Relaxed structures from a DFT study of Nb on Mg's site in MgO (Fm-3m)

They can include metastable forms and reference structures, such as a clean host or a free molecule. Learned potentials proposed many of the starting structures, and made any amorphous part.

A periodic cell (Mg79NbO80, charge +1, atomic moments summing to 1.7 μB), relaxed in r2SCAN:
160
Lattice="-4.204 8.408 8.408 -8.408 8.408 -4.204 -4.204 -8.408 8.408" pbc="T T T"
O -4.204 4.204 -2.102
Mg -8.409 6.257 -2.053
O -6.314 6.312 -2.108
O -8.409 8.408 -2.086
Nb -0.004 0 0
O -4.217 2.108 -0.001
Mg -2.15 2.127 0
Mg -8.409 4.196 0.01
O -6.311 4.209 -0.002
Mg -4.213 4.21 0
O -8.41 6.308 0.003
Mg -6.303 6.305 0.008
Mg -8.411 8.408 0.029
Mg -6.306 0 2.102
O -4.216 0 2.106
Mg -2.15 0 2.127
O -10.518 2.097 2.107
Mg -8.397 2.105 2.101
O -6.306 2.105 2.102
Mg -4.216 2.105 2.103
O -2.096 2.097 2.096
Mg -10.505 4.212 2.102
O -8.409 4.204 2.104
Mg -6.306 4.206 2.102
O -4.204 4.204 2.1
O -10.51 6.307 2.104
Mg -8.409 6.305 2.106
O -6.307 6.308 2.102
Mg -10.514 8.408 2.106
O -8.409 8.408 2.105
Mg -6.307 8.408 2.102
O -10.51 10.509 2.104
Mg -8.409 10.511 2.106
Mg -10.505 12.604 2.102
O -2.102 -4.204 4.204
Mg -6.301 -2.106 4.205
O -4.202 -2.102 4.202
Mg -2.108 -2.103 4.212
O -10.424 0 4.204
Mg -8.37 0 4.206
O -6.301 0 4.206
Mg -4.212 0 4.21
O -2.103 0 4.204
Mg -10.464 2.127 4.204
O -8.396 2.108 4.205
Mg -6.301 2.106 4.205
O -4.202 2.102 4.202
Mg -2.108 2.103 4.212
O -10.511 4.204 4.204
Mg -8.4 4.21 4.204
O -6.302 4.209 4.206
Mg -4.204 4.196 4.194
O -2.103 4.204 4.204
Mg -10.51 6.31 4.204
O -8.407 6.307 4.206
Mg -6.311 6.305 4.197
O -4.203 6.308 4.201
O -10.513 8.408 4.202
Mg -8.417 8.408 4.198
O -6.305 8.408 4.204
Mg -10.51 10.506 4.204
O -8.407 10.509 4.206
O -10.511 12.612 4.204
Mg -6.31 -4.197 6.304
O -4.203 -4.202 6.307
Mg -8.397 -2.104 6.309
O -6.302 -2.103 6.307
Mg -4.204 -2.098 6.305
Mg -10.464 0 6.332
O -8.396 0 6.312
Mg -6.3 0 6.311
O -4.204 0 6.306
O -10.518 2.096 6.3
Mg -8.397 2.105 6.309
O -6.302 2.103 6.307
Mg -4.204 2.098 6.305
O -12.614 4.206 6.304
Mg -10.507 4.211 6.307
O -8.408 4.204 6.306
Mg -6.31 4.197 6.305
O -4.203 4.202 6.308
Mg -12.613 6.311 6.306
O -10.515 6.306 6.305
Mg -8.42 6.304 6.303
O -6.299 6.312 6.312
Mg -4.205 6.257 6.257
O -12.613 8.408 6.306
Mg -10.517 8.408 6.301
O -8.421 8.408 6.3
Mg -6.353 8.408 6.281
Mg -12.613 10.506 6.306
O -10.515 10.511 6.305
Mg -8.42 10.512 6.303
O -12.614 12.61 6.304
Mg -10.507 12.605 6.307
Mg -12.613 2.151 6.355
O -4.205 -6.29 8.408
O -6.306 -4.204 8.407
Mg -4.205 -4.174 8.408
O -8.41 -2.101 8.407
Mg -6.307 -2.099 8.408
O -4.205 -2.099 8.408
O -10.512 0 8.408
Mg -8.4 0 8.414
O -6.304 0 8.409
Mg -4.204 0 8.408
O -12.614 2.1 8.411
Mg -10.507 2.103 8.416
O -8.41 2.101 8.406
Mg -6.307 2.099 8.407
O -4.205 2.1 8.408
Mg -12.613 4.212 8.418
O -10.516 4.2 8.406
Mg -8.417 4.198 8.408
O -6.306 4.204 8.408
Mg -4.205 4.174 8.408
Mg -14.709 6.305 8.4
O -12.614 6.306 8.409
Mg -10.516 6.303 8.407
O -8.421 6.3 8.407
Mg -6.354 6.282 8.408
O -4.205 6.29 8.408
Mg -12.605 8.408 8.402
O -10.515 8.408 8.406
Mg -8.446 8.408 8.406
O -6.393 8.408 8.408
Mg -14.709 10.511 8.4
O -12.614 10.51 8.409
Mg -10.516 10.514 8.407
Mg -6.312 -4.196 10.51
Mg -8.408 -2.103 10.506
O -6.307 -2.101 10.508
O -8.408 0 10.507
Mg -6.302 0 10.506
O -10.511 2.101 10.51
Mg -8.408 2.103 10.506
O -6.307 2.101 10.508
O -12.613 4.204 10.512
Mg -10.51 4.202 10.51
O -8.408 4.204 10.508
Mg -6.312 4.196 10.51
O -14.722 6.312 10.516
Mg -12.601 6.303 10.509
O -10.51 6.304 10.51
Mg -8.419 6.303 10.511
O -6.3 6.312 10.504
Mg -14.668 8.408 10.485
O -12.601 8.408 10.506
Mg -8.406 0 12.583
O -6.306 0 12.611
Mg -10.514 2.103 12.604
O -8.407 2.1 12.609
Mg -12.604 4.198 12.612
O -10.506 4.2 12.614
Mg -8.408 4.212 12.602
Mg -14.667 6.281 12.612
O -12.599 6.3 12.613
O -8.408 0 14.698
O -10.504 2.096 14.72
Mg -8.409 2.152 14.665

A periodic cell (Mg79NbO80, atomic moments summing to 2.4 μB), relaxed in r2SCAN:
160
Lattice="-4.204 8.408 8.408 -8.408 8.408 -4.204 -4.204 -8.408 8.408" pbc="T T T"
O -4.204 4.204 -2.102
Mg -8.409 6.289 -2.086
O -6.308 6.306 -2.103
O -8.409 8.408 -1.984
Nb 0 0 0
O -4.215 2.112 -0.002
Mg -2.119 2.12 -0.001
Mg -8.409 4.2 0.006
O -6.309 4.206 0
Mg -4.21 4.209 -0.001
Mg -10.511 6.306 0.004
O -8.41 6.297 0.012
Mg -6.309 6.307 0.004
Mg -8.41 8.408 0.031
Mg -10.511 10.51 0.004
Mg -6.306 0 2.102
O -4.215 0 2.11
Mg -2.12 0 2.118
O -10.511 2.102 2.104
Mg -8.404 2.102 2.105
O -6.306 2.103 2.102
Mg -4.208 2.102 2.1
O -2.102 2.102 2.1
Mg -10.51 4.209 2.104
O -8.408 4.202 2.105
Mg -6.306 4.204 2.102
O -4.204 4.202 2.1
O -10.51 6.308 2.104
Mg -8.408 6.302 2.105
O -6.306 6.305 2.102
Mg -10.516 8.408 2.104
O -8.411 8.408 2.105
Mg -6.306 8.408 2.102
O -10.51 10.508 2.104
Mg -8.408 10.514 2.105
Mg -10.51 12.607 2.104
O -2.102 -4.204 4.204
Mg -6.303 -2.106 4.204
O -4.204 -2.101 4.201
O -10.392 0 4.205
Mg -8.377 0 4.206
O -6.302 0 4.207
Mg -4.208 0 4.207
O -2.112 0 4.215
Mg -10.494 2.119 4.205
O -8.397 2.111 4.206
Mg -6.303 2.107 4.205
O -4.204 2.101 4.201
O -10.5 4.216 4.205
Mg -8.402 4.209 4.206
O -6.303 4.207 4.205
Mg -4.203 4.2 4.199
O -2.102 4.204 4.204
Mg -10.507 6.309 4.205
O -8.405 6.307 4.204
Mg -6.303 6.307 4.2
O -4.202 6.297 4.193
O -10.511 8.408 4.201
Mg -8.411 8.408 4.2
O -6.314 8.408 4.193
Mg -10.507 10.507 4.205
O -8.405 10.509 4.204
O -10.5 12.6 4.205
Mg -6.305 -4.199 6.306
O -4.203 -4.192 6.296
Mg -8.405 -2.102 6.307
O -6.304 -2.1 6.306
Mg -4.204 -2.099 6.303
Mg -10.494 0 6.323
O -8.397 0 6.316
Mg -6.304 0 6.312
O -4.207 0 6.308
Mg -12.613 2.119 6.322
O -10.512 2.102 6.305
Mg -8.405 2.102 6.307
O -6.304 2.1 6.307
Mg -4.204 2.099 6.303
O -12.613 4.216 6.316
Mg -10.512 4.209 6.306
O -8.408 4.204 6.306
Mg -6.304 4.199 6.307
O -4.203 4.192 6.297
Mg -12.613 6.309 6.31
O -10.512 6.308 6.306
Mg -8.411 6.306 6.306
O -6.304 6.307 6.307
Mg -4.203 6.289 6.29
O -12.609 8.408 6.305
Mg -10.512 8.408 6.301
O -8.419 8.408 6.296
Mg -6.322 8.408 6.289
Mg -12.613 10.507 6.31
O -10.512 10.508 6.306
Mg -8.412 10.51 6.306
O -12.613 12.6 6.316
Mg -10.511 12.607 6.306
O -4.204 -6.19 8.408
O -6.316 -4.192 8.407
Mg -4.204 -4.174 8.408
O -8.411 -2.101 8.408
Mg -6.309 -2.099 8.408
O -4.204 -2.097 8.408
O -10.502 0 8.419
Mg -8.405 0 8.412
O -6.305 0 8.411
Mg -4.204 0 8.408
O -12.614 2.111 8.419
Mg -10.512 2.101 8.412
O -8.411 2.101 8.408
Mg -6.309 2.099 8.408
O -4.204 2.097 8.408
Mg -12.613 4.208 8.414
O -10.513 4.202 8.408
Mg -8.414 4.2 8.407
O -6.316 4.192 8.407
Mg -4.204 4.174 8.408
O -4.204 6.19 8.409
O -12.612 6.307 8.411
Mg -10.513 6.302 8.408
O -8.419 6.296 8.407
Mg -6.322 6.289 8.407
O -14.704 8.408 8.398
Mg -12.608 8.408 8.405
O -10.514 8.408 8.405
Mg -8.439 8.408 8.406
O -6.425 8.408 8.408
O -12.612 10.509 8.411
Mg -10.513 10.514 8.408
Mg -6.306 -4.199 10.509
Mg -8.408 -2.106 10.507
O -6.306 -2.1 10.508
O -8.405 0 10.507
Mg -6.3 0 10.508
O -10.51 2.103 10.51
Mg -8.408 2.106 10.507
O -6.306 2.1 10.508
O -12.612 4.206 10.513
Mg -10.51 4.204 10.51
O -8.408 4.206 10.508
Mg -6.306 4.199 10.509
O -14.714 6.306 10.512
Mg -12.608 6.306 10.513
O -10.51 6.305 10.51
Mg -8.412 6.306 10.508
O -6.306 6.306 10.508
Mg -14.697 8.408 10.494
O -12.601 8.408 10.503
Mg -6.305 -2.102 12.609
Mg -8.406 0 12.581
Mg -10.508 2.102 12.608
O -8.406 2.111 12.601
Mg -6.306 2.102 12.609
Mg -12.606 4.199 12.614
O -10.507 4.202 12.612
Mg -8.407 4.208 12.607
Mg -14.697 6.289 12.614
O -12.601 6.296 12.614
O -8.407 0 14.596
O -10.508 2.102 14.715
Mg -8.407 2.12 14.698

A periodic cell (Mg79NbO80, charge +2, atomic moments summing to 0.9 μB), relaxed in r2SCAN:
160
Lattice="-4.204 8.408 8.408 -8.408 8.408 -4.204 -4.204 -8.408 8.408" pbc="T T T"
O -4.204 4.204 -2.102
Mg -8.408 6.253 -2.05
O -6.319 6.319 -2.117
O -8.407 8.408 -2.107
Nb 0 -0.001 0
O -4.196 2.089 0
Mg -2.152 2.179 0
Mg -8.408 4.193 0.011
O -6.308 4.202 -0.002
Mg -4.215 4.216 0
Mg -10.512 6.3 0.014
O -8.407 6.308 0.003
Mg -6.303 6.298 0.014
O -10.503 8.408 0.005
Mg -8.409 8.408 0.049
Mg -10.512 10.516 0.014
Mg -6.306 -0.001 2.102
O -4.193 -0.001 2.088
O -10.523 2.087 2.117
Mg -8.4 2.106 2.098
O -6.306 2.098 2.102
Mg -4.213 2.107 2.107
O -2.089 2.087 2.087
Mg -10.506 4.218 2.097
O -8.411 4.2 2.107
Mg -6.306 4.202 2.102
O -4.201 4.2 2.097
O -10.508 6.307 2.105
Mg -8.408 6.303 2.109
O -6.306 6.304 2.102
Mg -10.512 8.407 2.112
O -8.406 8.408 2.11
Mg -6.306 8.407 2.102
O -10.508 10.508 2.105
Mg -8.408 10.512 2.109
Mg -10.506 12.597 2.097
Mg -2.151 0 2.179
O -2.102 -4.204 4.204
Mg -6.298 -2.104 4.204
O -4.197 -2.099 4.2
O -10.605 -0.001 4.204
Mg -8.354 -0.001 4.205
O -6.298 -0.001 4.2
Mg -4.211 0 4.217
O -8.416 2.089 4.204
Mg -6.298 2.103 4.204
O -4.197 2.098 4.2
Mg -10.46 2.179 4.204
O -10.515 4.21 4.206
Mg -8.397 4.216 4.204
O -6.304 4.202 4.206
Mg -4.204 4.193 4.194
O -2.102 4.204 4.204
Mg -10.509 6.315 4.206
O -8.404 6.309 4.211
Mg -6.309 6.298 4.191
O -4.205 6.308 4.202
O -10.507 8.408 4.209
Mg -8.418 8.408 4.194
O -6.298 8.408 4.201
Mg -10.509 10.5 4.206
O -8.403 10.506 4.211
O -10.515 12.605 4.206
Mg -6.357 8.408 6.23
Mg -6.308 -4.189 6.299
O -4.203 -4.201 6.31
Mg -8.399 -2.106 6.31
O -6.306 -2.099 6.302
Mg -4.202 -2.094 6.306
O -8.417 -0.001 6.291
Mg -6.297 -0.001 6.309
O -4.2 0 6.306
O -10.523 2.088 6.291
Mg -8.399 2.105 6.31
O -6.306 2.098 6.302
Mg -4.203 2.093 6.306
O -12.613 4.207 6.303
Mg -10.508 4.219 6.314
O -8.408 4.204 6.306
Mg -6.308 4.188 6.299
O -4.203 4.2 6.31
Mg -12.614 6.314 6.307
O -10.51 6.309 6.31
Mg -8.417 6.302 6.302
O -6.293 6.319 6.321
Mg -4.204 6.253 6.255
O -12.616 8.407 6.307
Mg -10.519 8.407 6.303
O -8.399 8.408 6.321
Mg -12.614 10.501 6.307
O -10.51 10.506 6.31
Mg -8.417 10.513 6.302
O -12.613 12.608 6.303
Mg -10.508 12.596 6.314
Mg -10.46 -0.001 6.382
Mg -12.612 2.154 6.358
O -4.204 -6.311 8.408
O -6.301 -4.198 8.406
Mg -4.204 -4.153 8.408
O -8.413 -2.099 8.401
Mg -6.307 -2.093 8.406
O -4.204 -2.094 8.408
O -10.518 -0.001 8.412
Mg -8.398 -0.001 8.418
O -6.309 -0.001 8.403
Mg -4.204 0 8.408
O -12.611 2.099 8.411
Mg -10.507 2.109 8.422
O -8.413 2.098 8.401
Mg -6.307 2.092 8.406
O -4.204 2.093 8.408
Mg -12.612 4.214 8.418
O -10.512 4.205 8.406
Mg -8.419 4.191 8.408
O -6.301 4.197 8.406
Mg -4.204 4.152 8.408
Mg -6.356 6.228 8.408
O -12.619 6.309 8.412
Mg -10.518 6.304 8.409
O -8.4 6.318 8.408
O -4.204 6.31 8.408
Mg -12.605 8.408 8.395
O -10.518 8.407 8.412
Mg -8.463 8.408 8.407
O -6.211 8.407 8.409
O -12.619 10.506 8.413
Mg -10.518 10.511 8.409
Mg -14.666 8.407 10.433
Mg -6.31 -4.19 10.515
Mg -8.408 -2.105 10.503
O -6.308 -2.101 10.507
O -8.41 -0.001 10.503
Mg -6.304 -0.001 10.5
O -10.51 2.103 10.51
Mg -8.408 2.104 10.503
O -6.308 2.1 10.507
O -12.615 4.207 10.515
Mg -10.51 4.205 10.51
O -8.405 4.207 10.505
Mg -6.31 4.189 10.515
O -14.727 6.319 10.525
Mg -12.604 6.3 10.506
O -10.51 6.309 10.51
Mg -8.417 6.301 10.515
O -6.293 6.32 10.495
O -12.623 8.407 10.525
Mg -6.304 -2.108 12.598
Mg -8.407 -0.001 12.563
O -6.313 -0.001 12.607
Mg -10.513 2.109 12.598
O -8.409 2.099 12.61
Mg -6.304 2.107 12.598
Mg -12.601 4.191 12.612
O -10.508 4.204 12.614
Mg -8.408 4.214 12.602
Mg -14.664 6.228 12.612
O -12.62 6.318 12.612
O -8.409 -0.001 14.719
O -10.498 2.088 14.729
Mg -8.408 2.154 14.663

A periodic cell (Mg38NbO39, charge +2, net moment 1 μB), relaxed in HSE06:
78
Lattice="-6.306 4.204 6.306 -6.306 -6.306 4.204 6.306 4.204 6.306" pbc="T T T"
O -2.093 -2.09 2.083
O 0.001 0.002 2.078
Mg -2.147 0.003 2.165
Mg -4.156 -4.132 4.193
O -4.206 -2.095 4.192
Mg -2.096 -2.098 4.198
Mg -4.207 -0.002 4.199
O -2.097 0.004 4.202
Mg 0.001 0.006 4.231
O -4.211 2.113 4.207
Mg -2.098 2.106 4.2
O 0.001 2.101 4.199
Mg 2.101 2.106 4.2
Mg -6.305 -4.159 6.344
O -4.211 -4.213 6.286
O -6.305 -2.106 6.294
Mg -4.207 -2.099 6.293
O -2.097 -2.105 6.291
Mg -6.305 -0.035 6.303
O -4.206 -0.006 6.301
Mg -2.096 -0.003 6.295
O 0.001 -0.002 6.303
Mg -4.156 2.031 6.299
O -6.305 2.118 6.298
O -2.109 2.114 6.301
Mg 0.001 2.108 6.294
O 2.112 2.114 6.301
Mg -2.147 -2.103 8.328
O -8.415 -2.104 8.41
Mg -6.305 -2.098 8.404
O -4.194 -2.104 8.41
Mg -8.404 -0.004 8.402
O -6.305 -0.003 8.397
Mg -4.205 -0.004 8.402
O -2.093 -0.011 8.409
Mg 0.001 0.047 8.355
Mg -6.305 2.056 8.444
O -4.211 2.114 8.389
Mg -2.098 2.108 8.396
O 0.001 2.106 8.402
Mg 2.101 2.108 8.396
O -2.109 4.208 8.388
Mg 0.001 4.201 8.394
O 2.112 4.208 8.388
Mg -4.156 4.207 8.471
O -10.612 -2.101 10.502
Mg -8.36 -2.101 10.501
O -6.305 -2.101 10.501
Mg -4.25 -2.101 10.501
O -1.997 -2.101 10.502
O -8.415 -0.01 10.498
Mg -6.305 -0.004 10.505
O -4.194 -0.01 10.498
O 0.001 -0.014 10.501
Mg -2.147 0.072 10.499
O -6.305 2.106 10.496
Mg -4.207 2.106 10.504
O -2.097 2.109 10.498
Mg 0.001 2.138 10.496
O -4.207 4.208 10.508
Mg -2.096 4.202 10.505
O 0.001 4.21 10.505
O -2.093 6.317 10.513
Mg 0.001 6.263 10.454
Mg -8.404 -0.002 12.598
O -6.305 0.003 12.6
Mg -4.205 -0.003 12.598
O -2.093 -0.009 12.592
Mg -6.305 2.097 12.568
O -4.206 2.099 12.597
Mg -2.097 2.105 12.6
Mg -4.207 4.201 12.601
O -2.097 4.198 12.607
Mg -2.147 6.235 12.605
Mg -4.156 2.101 14.634
O -6.304 2.102 14.72
O -4.21 4.193 14.715
Nb -6.305 2.103 16.806

A periodic cell (Mg38NbO39, charge +1, net moment 2 μB), relaxed in HSE06 with forces of up to 0.20 eV/Å left:
78
Lattice="-6.306 4.204 6.306 -6.306 -6.306 4.204 6.306 4.204 6.306" pbc="T T T"
O -2.096 -2.098 2.092
Mg -2.144 -0.001 2.119
O 0.001 -0.003 2.106
Mg -4.16 -4.184 4.199
O -4.203 -2.105 4.199
Mg -2.101 -2.099 4.202
Mg -4.203 -0.004 4.204
O -2.101 -0.001 4.198
Mg 0.001 0 4.221
O -4.209 2.106 4.205
Mg -2.098 2.099 4.202
O 0.001 2.095 4.199
Mg 2.1 2.099 4.202
Mg -6.305 -4.163 6.347
O -4.209 -4.211 6.296
O -6.305 -2.107 6.295
Mg -4.203 -2.101 6.297
O -2.101 -2.105 6.303
Mg -6.305 -0.024 6.304
O -4.203 -0.001 6.302
Mg -2.101 -0.006 6.299
O 0.001 -0.008 6.305
O -6.305 2.092 6.301
Mg -4.16 2.078 6.302
O -2.089 2.093 6.304
Mg 0.001 2.103 6.296
O 2.092 2.093 6.304
O -8.395 -2.106 8.396
Mg -6.305 -2.099 8.406
O -4.215 -2.106 8.396
Mg -2.144 -2.105 8.382
Mg -8.404 -0.004 8.402
O -6.305 -0.001 8.399
Mg -4.206 -0.005 8.402
O -2.096 -0.008 8.409
Mg 0.001 0.044 8.36
Mg -6.305 2.055 8.447
O -4.209 2.106 8.398
Mg -2.098 2.103 8.405
O 0.001 2.1 8.408
Mg 2.1 2.103 8.405
Mg -4.16 4.203 8.425
O -2.089 4.205 8.411
Mg 0.001 4.197 8.401
O 2.091 4.205 8.411
O -10.433 -2.104 10.505
Mg -8.378 -2.104 10.506
O -6.305 -2.104 10.506
Mg -4.232 -2.104 10.506
O -2.176 -2.104 10.506
Nb -0.005 -2.104 10.505
O -8.395 0.005 10.503
Mg -6.305 -0.005 10.511
O -4.215 0.006 10.503
Mg -2.144 0.019 10.505
O 0.001 0.007 10.506
O -6.305 2.106 10.502
Mg -4.203 2.105 10.508
O -2.101 2.099 10.505
Mg 0.001 2.122 10.504
O -4.203 4.203 10.505
Mg -2.101 4.199 10.51
O 0.001 4.205 10.512
O -2.096 6.309 10.511
Mg 0.001 6.261 10.46
Mg -8.404 0 12.605
O -6.305 0.003 12.608
Mg -4.206 0 12.605
O -2.096 -0.007 12.602
Mg -6.305 2.098 12.586
O -4.203 2.099 12.608
Mg -2.101 2.103 12.603
Mg -4.203 4.198 12.605
O -2.101 4.204 12.608
Mg -2.144 6.283 12.608
O -6.305 2.101 14.702
Mg -4.16 2.099 14.688
O -4.209 4.196 14.715

A periodic cell (Mg38NbO39, net moment 3 μB), relaxed in HSE06:
78
Lattice="-6.306 4.204 6.306 -6.306 -6.306 4.204 6.306 4.204 6.306" pbc="T T T"
O -2.1 -2.102 2.095
Mg -2.117 0 2.112
O 0.001 -0.002 2.205
Mg -4.187 -4.191 4.198
O -4.195 -2.097 4.197
Mg -2.101 -2.099 4.2
Mg -4.203 -0.002 4.204
O -2.109 0.001 4.207
Mg 0.001 0.003 4.224
O -4.204 2.102 4.202
Mg -2.098 2.1 4.203
O 0.001 2.11 4.207
Mg 2.1 2.1 4.203
Mg -6.305 -4.193 6.316
O -4.204 -4.208 6.299
O -6.305 -2.1 6.306
Mg -4.203 -2.104 6.297
O -2.109 -2.107 6.295
Mg -6.305 -0.027 6.306
O -4.195 -0.009 6.305
Mg -2.101 -0.006 6.301
O 0.001 0.003 6.298
O -6.305 1.993 6.301
Mg -4.187 2.086 6.303
O -2.093 2.092 6.304
Mg 0.001 2.1 6.301
O 2.095 2.092 6.304
O -8.399 -2.107 8.395
Mg -6.305 -2.103 8.403
O -4.211 -2.107 8.395
Mg -2.117 -2.105 8.389
Mg -8.404 -0.005 8.404
O -6.305 -0.009 8.413
Mg -4.206 -0.005 8.404
O -2.1 -0.004 8.406
Mg 0.001 0.012 8.39
Mg -6.305 2.086 8.417
O -4.204 2.102 8.401
Mg -2.098 2.104 8.403
O 0.001 2.107 8.394
Mg 2.1 2.104 8.404
Mg -4.187 4.204 8.418
O -2.093 4.205 8.412
Mg 0.001 4.202 8.404
O 2.095 4.205 8.412
O -10.403 -2.104 10.506
Mg -8.382 -2.104 10.506
O -6.305 -2.104 10.506
Mg -4.228 -2.104 10.506
O -2.207 -2.104 10.506
O -8.399 0.007 10.503
Mg -6.305 -0.001 10.506
O -4.211 0.007 10.503
Mg -2.117 0.013 10.504
O 0.001 0.105 10.506
O -6.305 2.096 10.509
Mg -4.203 2.105 10.506
O -2.109 2.107 10.503
Mg 0.001 2.125 10.501
O -4.195 4.205 10.513
Mg -2.101 4.202 10.51
O 0.001 4.199 10.502
O -2.1 6.306 10.508
Mg 0.001 6.291 10.491
Mg -8.404 -0.002 12.604
O -6.305 -0.011 12.6
Mg -4.206 -0.002 12.604
O -2.1 -0.004 12.605
Mg -6.305 2.096 12.583
O -4.195 2.097 12.6
Mg -2.101 2.1 12.603
Mg -4.203 4.198 12.607
O -2.109 4.195 12.611
Mg -2.117 6.29 12.609
O -6.305 2.1 14.602
Mg -4.187 2.099 14.695
O -4.204 4.2 14.712
Nb -6.305 2.1 16.812

A periodic cell (Mg38NbO39, charge -1, net moment 4 μB), relaxed in HSE06:
78
Lattice="-6.306 4.204 6.306 -6.306 -6.306 4.204 6.306 4.204 6.306" pbc="T T T"
O -2.101 -2.103 2.097
Mg -2.118 -0.001 2.113
O 0.001 -0.001 2.213
Mg -4.185 -4.191 4.198
O -4.196 -2.096 4.197
Mg -2.101 -2.099 4.199
Mg -4.202 -0.002 4.204
O -2.108 0.001 4.208
Mg 0.002 0.002 4.229
O -4.204 2.1 4.2
Mg -2.099 2.1 4.203
O 0 2.11 4.209
Mg 2.099 2.1 4.203
Mg -6.304 -4.193 6.318
O -4.201 -4.206 6.3
O -6.306 -2.101 6.305
Mg -4.204 -2.104 6.296
O -2.11 -2.107 6.293
Mg -6.305 -0.03 6.305
O -4.197 -0.01 6.304
Mg -2.102 -0.006 6.301
O 0.001 0.003 6.298
O -6.305 1.988 6.301
Mg -4.186 2.086 6.303
O -2.09 2.092 6.304
Mg 0.001 2.099 6.302
O 2.092 2.091 6.304
Mg 2.073 4.202 6.301
O -8.395 -2.106 8.395
Mg -6.304 -2.104 8.403
O -4.213 -2.106 8.394
Mg -2.118 -2.105 8.388
Mg -8.404 -0.006 8.404
O -6.305 -0.011 8.412
Mg -4.206 -0.005 8.403
O -2.102 -0.003 8.404
Mg 0.001 0.012 8.39
Mg -6.305 2.086 8.417
O -4.202 2.101 8.403
Mg -2.098 2.103 8.404
O 0.001 2.109 8.395
Mg 2.1 2.104 8.404
Mg -4.186 4.203 8.419
O -2.091 4.204 8.413
Mg 0.001 4.202 8.404
O 2.091 4.205 8.412
O -10.394 -2.104 10.506
Mg -8.377 -2.103 10.506
O -6.305 -2.104 10.506
O -2.216 -2.104 10.505
O -8.396 0.007 10.503
Mg -6.305 -0.001 10.505
O -4.214 0.006 10.503
Mg -2.118 0.012 10.504
O 0.001 0.11 10.506
O -6.305 2.095 10.509
Mg -4.202 2.104 10.505
O -2.107 2.108 10.503
Mg 0.001 2.129 10.502
O -4.194 4.205 10.515
Mg -2.099 4.202 10.511
O 0.002 4.199 10.502
O -2.102 6.305 10.507
Mg 0 6.291 10.489
Mg -8.402 -0.002 12.604
O -6.304 -0.011 12.598
Mg -4.205 -0.002 12.604
O -2.1 -0.002 12.607
Mg -6.306 2.096 12.578
O -4.196 2.097 12.598
Mg -2.102 2.1 12.603
Mg -4.203 4.197 12.608
O -2.108 4.194 12.611
Mg -2.119 6.289 12.609
Nb 0.001 8.406 12.608
O -6.304 2.099 14.594
Mg -4.186 2.099 14.694
O -4.203 4.202 14.71

A periodic cell (Mg38NbO39, charge -3, net moment 2 μB), relaxed in HSE06 with forces of up to 0.19 eV/Å left:
78
Lattice="-6.306 4.204 6.306 -6.306 -6.306 4.204 6.306 4.204 6.306" pbc="T T T"
O -2.107 -2.107 2.101
Mg -2.099 0 2.077
O 0.017 -0.005 2.244
Mg -4.228 -4.233 4.198
O -4.187 -2.084 4.196
Mg -2.104 -2.101 4.193
Mg -4.196 0.005 4.206
O -2.104 0.001 4.208
Mg 0.003 0.001 4.229
O -4.197 2.096 4.195
Mg -2.1 2.099 4.202
O 0 2.11 4.206
Mg 2.1 2.099 4.203
Mg -6.305 -4.21 6.28
O -4.195 -4.201 6.306
O -6.306 -2.097 6.308
Mg -4.2 -2.111 6.292
O -2.109 -2.106 6.29
Mg -6.304 -0.049 6.31
O -4.188 -0.02 6.304
Mg -2.105 -0.003 6.307
O 0.001 0.002 6.297
O -6.308 1.895 6.31
Mg -4.23 2.129 6.302
O -2.08 2.083 6.301
Mg 0.002 2.09 6.304
O 2.083 2.084 6.302
O -3.993 4.205 6.317
Mg -2.049 4.201 6.303
O -8.389 -2.106 8.391
Mg -6.305 -2.11 8.395
O -4.225 -2.106 8.385
Mg -2.112 -2.107 8.41
Mg -8.406 -0.005 8.404
O -6.305 -0.021 8.421
Mg -4.204 -0.002 8.404
O -2.106 0.002 8.4
Mg 0.003 -0.001 8.417
Mg -6.307 2.099 8.39
O -4.198 2.096 8.407
Mg -2.101 2.1 8.404
O 0.001 2.119 8.386
Mg 2.102 2.103 8.404
Mg -4.192 4.205 8.397
O -2.079 4.204 8.422
Mg 0.001 4.208 8.412
O 2.085 4.205 8.416
O -6.305 -2.104 10.506
Mg -4.255 -2.103 10.504
O -2.31 -2.106 10.491
Nb -0.004 -2.102 10.504
O -8.387 0.014 10.505
Mg -6.306 0.008 10.502
O -4.224 0.015 10.506
Mg -2.074 -0.031 10.505
O 0.004 0.203 10.496
O -6.304 2.096 10.51
Mg -4.198 2.101 10.5
O -2.116 2.118 10.504
Mg 0.001 2.147 10.497
O -4.194 4.204 10.518
Mg -2.104 4.209 10.515
O 0.002 4.195 10.499
O -2.108 6.299 10.501
Mg 0.001 6.309 10.527
Mg -8.403 0 12.604
O -6.303 -0.012 12.601
Mg -4.204 -0.001 12.605
O -2.106 0.002 12.612
Mg -6.306 2.097 12.578
O -4.199 2.098 12.599
Mg -2.107 2.093 12.601
Mg -4.199 4.199 12.614
O -2.116 4.182 12.611
Mg -2.076 6.332 12.61
O -6.321 2.103 14.563
Mg -4.205 2.098 14.73
O -4.197 4.205 14.707
